Computed values

W6AlSiC4 in P-6m2, +2% [1-100] uniaxial strain by MACE-MPA-0 (machine-learned potential) => atomic volume 12.1 A^3/atom
GeSc2Se2Te2 in I-4m2, -3.6% biaxial strain in the (001) plane by WC => atomic volume 23.6 A^3/atom
Li4Au2GaPb in R3m by MACE-MPA-0 (machine-learned potential) => atomic volume 17.0 A^3/atom
ZrTiSe4 in Pmmn by r2SCAN => atomic volume 26.7 A^3/atom [observed: ZrTiSe4 (P2/m): volume 23.13 Å³/atom (diffraction)]
CuPt-ordered Ga2PAs in R3m by revPBE+D3 => atomic volume 22.1 A^3/atom
GaAl2N3 in Cm, -2.4% uniaxial strain along [100] by PBE => atomic volume 10.9 A^3/atom
α-AlF3 in R-3c, (0001) plane strained biaxially by +3% by PBE => atomic volume 12.2 A^3/atom [observed: unstrained AlF3 (R-3c): volume 10.90 Å³/atom (diffraction)]
Ga3Al2As4Sb in R3m by PET-MAD-S 1.6 (machine-learned potential) => atomic volume 24.1 A^3/atom